Calculated properties

| Compound | Symmetry | System | Theory | Remark | Result | measured |
|---|---|---|---|---|---|---|
| Pb2HfSnO6 | R3 | Ga substituting for Pb (site 1 of 2), 1 in 6 | B1WC | - | calculated largest Eg near the Fermi energy 1.456 eV; calculated E_LUMO − E_HOMO 1.456 eV; total magnetization of the cell 1 μ_B; highest spin magnetic moment among all atomic sites 0.412 μ_B | - |
| Heusler TiCo2Al | Fm-3m | rhenium incorporated on the titanium sublattice, 1 in 8 | DFT (r2SCAN) | - | electronic density of states near the Fermi level (within about 0.4 eV) 0.328 states/eV per atom; DOS spin polarization near EF 81.53 %; total magnetization of the cell 11 μ_B; highest spin magnetic moment among all atomic sites 1.080 μ_B | - |
| Hg3S2Te | Cc | (010) face, 6.5 Å film | DFT-PBEsol | - | CBM depth below vacuum 4.4 eV | - |
| Nb3S4 | P63/m | La substituting for Nb, 16.7% La | DFT (r2SCAN) | doubtful: the result may have an error that comes from the set-up or the analysis | ⟨d⟩ from the doped site to its 8 NNs 2.998 Å | - |
| In2Po5 | C2/m | isolated sheet, 1 layer | rVV10 | - | effective mass of electrons 0.10 mₑ | - |
| SrAuCuSi2 | I-4m2 | nickel incorporated on the copper sublattice, 1 in 5 | DFT-PBEsol | - | energy of substitution -0.3 eV | - |
| GdTlSe2 | R-3m | - | DFT-PBEsol | - | unit-cell parameter a 4.152 Å; lattice parameter c 22.75 Å | a = 4.23, c = 23.13 Å (α-NaFeO2 type) |
| Ga3Al3PAs5 | Pmm2 | neutral Ga-on-As antisite (next to 4 Al), 24-atom cell | DFT-PBEsol | doubtful: the moment doesn't fit the electron count, so bands are partly filled on this k-mesh | total magnetization of the cell 0.698 μ_B; highest spin magnetic moment among all atomic sites 0.108 μ_B | - |
| La3Pt7Ag2 | C2/m | neutral lanthanum vacancy (20-fold site), 36-atom cell, from the pure elements | DFT (r2SCAN) | - | formation energy 2.6 eV | - |
| Sr2OPo | P4/nmm | neutral strontium vacancy (10-fold site), 32-atom cell | DFT (r2SCAN) | - | mean outward NN displacement Δr around the defect 1.188 Å; maximum atomic displacement in the host lattice 1.188 Å | - |
| Ca2MgO3 | P-3m1 | (11-20) face, 4.9 Å film | DFT (r2SCAN) | - | ionization energy 3.8 eV | - |
| potassium hexafluoronickelate (K2NiF6) | Fm-3m | (110) face, 11.4 Å film | DFT-PBEsol | - | γ_surf 0.2 J m-2 | - |
| In2Sb4S8ClF | Cm | - | SevenNet-0+D3(BJ) (machine-learned potential) | - | formation energy from the elements -0.7 eV/atom | - |
| ScTi2Sb | Cmcm | (001) face, 8.0 Å film | DFT-PBEsol | - | workfunction 3.9 eV | - |
| AgNCO | Cmcm | zinc incorporated on the silver sublattice, 25% Zn | r²SCAN+D3(BJ)+SOC | - | calculated largest Eg near the Fermi energy 1.483 eV; calculated E_LUMO − E_HOMO 0.000 eV | undoped AgNCO (Cmcm): optical gap = 4.0 eV (optical) |
| Mg4ZrAg5 | P4/mmm | (110) face, 9.0 Å film | hybrid DFT (HSE06) | doubtful: it includes the strain energy of another functional's geometry | γ_surf 1.0 J m-2 | - |